With r²SCAN, we obtain for SbSBr (space group Pnma) a cell parameter a of 8.512 angstrom, a b-axis length of 3.974 angstrom and a unit-cell parameter c of 10.055 angstrom. Experimentally, SbSBr (Pnma) has a = 8.26, b = 3.97, c = 9.79 Å (diffraction, on the paper's own axes).
With HSE06+D3, we obtain for scheelite SrWO4 (space group I4_1/a, No. 88) a cell parameter a of 5.391 angstrom and a unit-cell parameter c of 11.802 angstrom. Measurements on it find a = 5.4, c = 11.9 Å (tetragonal).
Calculations on monoclinic Tl2Te (space group C2/c, No. 15) with BEEF-vdW yield a cell parameter a of 16.572 angstrom, a b-axis length of 9.358 angstrom, a unit-cell parameter c of 32.798 angstrom and a beta of 98.74 degrees.
With r²SCAN, we obtain for 2H-WSe2 (space group P6_3/mmc, No. 194) a cell parameter a of 3.318 angstrom and a unit-cell parameter c of 13.751 angstrom. Experiment gives it a = 3.287, c = 12.983 Å (2H hexagonal, powder, 300 K, synchrotron XRD).
Calculations on trigonal CaI2 (space group P-3m1, No. 164) with BEEF-vdW yield a cell parameter a of 4.588 angstrom and a unit-cell parameter c of 7.387 angstrom. In experiments on it, a = 4.48 Å (CdI2 type).
Calculations on wittichenite BiCu3S3 with optB86b-vdW yield a cell parameter a of 6.533 angstrom, a b-axis length of 7.491 angstrom and a unit-cell parameter c of 10.611 angstrom. In experiments on BiCu3S3 (P212121), a = 6.716, b = 7.723, c = 10.395 Å (diffraction, on the paper's own axes).
With revPBE, we obtain for magnesite (MgCO3) (space group R-3c) a cell parameter a of 4.724 angstrom and a unit-cell parameter c of 15.495 angstrom. In the lab, it shows a = 4.633, c = 15.016 Å (magnesite, synthetic).
With vdW-DF-cx, we obtain for Magnéli phase Ti4O7 a cell parameter a of 5.565 angstrom, a b-axis length of 6.871 angstrom, a unit-cell parameter c of 7.107 angstrom, a unit-cell parameter α of 64.18 degrees, a beta of 71.29 degrees and a lattice angle γ of 75.31 degrees. When it is measured, a = 5.593 Å (X-ray diffraction, on the paper's own axes).
With HSE, we obtain for cubic ZrN a cell parameter a of 4.561 angstrom. In the lab, it shows a = 4.57 Å.
Calculations on monoclinic Ca2Ta2O7 (space group C2, No. 5) with revPBE+D3 yield a cell parameter a of 12.753 angstrom, a b-axis length of 7.399 angstrom, a unit-cell parameter c of 42.534 angstrom and a beta of 95.67 degrees.
Calculations on monoclinic CuF2 with r²SCANh yield a cell parameter a of 3.320 angstrom, a b-axis length of 4.522 angstrom, a unit-cell parameter c of 5.304 angstrom and a beta of 120.88 degrees. In experiments on CuF2 (P21/c), a = 3.294, b = 4.568, c = 5.358 Å (4.2 K, neutron powder diffraction, on the paper's own axes).
Calculations on kesterite-type Cu2ZnSnS4 with GGA-PBE yield a cell parameter a of 5.471 angstrom and a unit-cell parameter c of 10.938 angstrom. In experiments on it, a = 5.435, c = 10.844 Å (kesterite, neutron powder diffraction).
With revPBE+D3, we obtain for trigonal Cs3Sb2Br9 (space group P-3m1, No. 164) a cell parameter a of 7.961 angstrom and a unit-cell parameter c of 9.803 angstrom. Experiment gives it a = 7.902, c = 9.712 Å (layered vacancy-ordered perovskite, 300 K, powder XRD).
Calculations on AlB2-type LuB2 (space group P6/mmm) with GGA-PBE yield a cell parameter a of 3.237 angstrom and a unit-cell parameter c of 3.706 angstrom. In experiments on LuB2 (P6/mmm), a = 3.246, c = 3.704 Å (hexagonal).
Calculations on AlB2-type TbB2 with GGA-PBEsol yield a cell parameter a of 3.274 angstrom. Experimentally, it has a = 3.29, c = 3.878 Å (AlB2 type).
With r²SCAN0, we obtain for filled skutterudite LaOs4Sb12 a cell parameter a of 9.284 angstrom. Experiment gives it a = 9.308 Å.
With SCAN, we obtain for monoclinic KCu3S2 (space group C2/m, No. 12) a cell parameter a of 14.441 angstrom, a b-axis length of 3.849 angstrom, a unit-cell parameter c of 8.211 angstrom and a beta of 112.96 degrees. In the lab, KCu3S2 (C2/m) shows a = 14.773, b = 3.946, c = 8.182 Å (single crystal, X-ray diffraction, on the paper's own axes).
With HSE06+D3, we obtain for tetragonal KBH4 (space group P4_2/nmc, No. 137) a cell parameter a of 4.598 angstrom and a unit-cell parameter c of 6.458 angstrom. Experimentally, it has a = 4.7, c = 6.598 Å (10 K, X-ray powder diffraction).
With HSEsol, we obtain for CaF2 (space group Fm-3m) a cell parameter a of 5.399 angstrom. When it is measured, a = 5.46 Å (cubic).
With rVV10, we obtain for face-centered cubic Au a cell parameter a of 4.202 angstrom. Experiment gives it a = 4.079 Å (fcc, 298 K, X-ray diffraction).
With HSE, we obtain for orthorhombic Cs2Sb (space group Pnma, No. 62) (remark: it relaxed far from the starting structure) a cell parameter a of 16.527 angstrom, a b-axis length of 6.522 angstrom and a unit-cell parameter c of 11.141 angstrom. Experimentally, it has a = 15.985, b = 6.319, c = 10.995 Å (diffraction, on the paper's own axes).
With r²SCAN+D4, we obtain for orthorhombic CaZn2 (space group Imma, No. 74) a cell parameter a of 4.523 angstrom, a b-axis length of 7.302 angstrom and a unit-cell parameter c of 7.408 angstrom. Experiment gives it a = 4.591, b = 7.337, c = 7.667 Å (on the paper's own axes).
Calculations on vacancy-ordered double perovskite Rb2TeBr6 (space group Fm-3m) with AM05 yield a cell parameter a of 11.020 angstrom. In experiments on Rb2TeBr6 (Fm-3m), a = 10.774 Å (synchrotron powder X-ray diffraction).
Calculations on monoclinic Li2SO4·H2O (space group P2_1, No. 4) with rVV10 yield a cell parameter a of 5.451 angstrom, a b-axis length of 4.820 angstrom, a unit-cell parameter c of 8.151 angstrom and a beta of 107.04 degrees. As measured, it has a = 5.455, b = 4.869, c = 8.176 Å (diffraction, on the paper's own axes).
Calculations on alpha-ThC2 with revTPSS yield a cell parameter a of 6.722 angstrom, a b-axis length of 4.238 angstrom, a unit-cell parameter c of 6.675 angstrom and a beta of 103.84 degrees. When it is measured, a = 6.691, b = 4.231, c = 6.744 Å (monoclinic C2/c, powder, on the paper's own axes).
Calculations on orthorhombic GdNi (space group Cmcm, No. 63) with r²SCAN yield a cell parameter a of 3.793 angstrom, a b-axis length of 10.389 angstrom and a unit-cell parameter c of 4.161 angstrom. Measurements on it find a = 3.764, b = 10.329, c = 4.242 Å (diffraction, on the paper's own axes).
Calculations on Ti2CS MAX phase with BEEF-vdW yield a cell parameter a of 3.208 angstrom and a unit-cell parameter c of 11.258 angstrom. When it is measured, a = 3.21, c = 11.2 Å (diffraction).
With r²SCAN+D4, we obtain for α-CoI2 (space group P-3m1) a cell parameter a of 4.026 angstrom and a unit-cell parameter c of 6.667 angstrom. When CoI2 (P-3m1) is measured, a = 3.96, c = 6.65 Å (CdI2 type).
Calculations on L12 Mn3Ir with GGA-PBEsol yield a cell parameter a of 3.620 angstrom. Measurements on Mn3Ir (Pm-3m) find a = 3.778 Å (L12 ordered cubic).
With HSE06+D3, we obtain for C15 LuIr2 a cell parameter a of 7.369 angstrom. Experiment gives it a = 7.453 Å (diffraction).
With SCAN, we obtain for hexagonal LuMnO3 (space group P6_3cm, No. 185) a cell parameter a of 5.990 angstrom and a unit-cell parameter c of 11.378 angstrom. Experiment gives it a = 6.046, c = 11.394 Å (hexagonal YMnO3 type).
With revTPSS, we obtain for orthorhombic CrAs (space group Pnma, No. 62) a cell parameter a of 5.555 angstrom, a b-axis length of 3.590 angstrom and a unit-cell parameter c of 6.072 angstrom. In experiments on it, a = 3.49 Å (oP8, on the paper's own axes).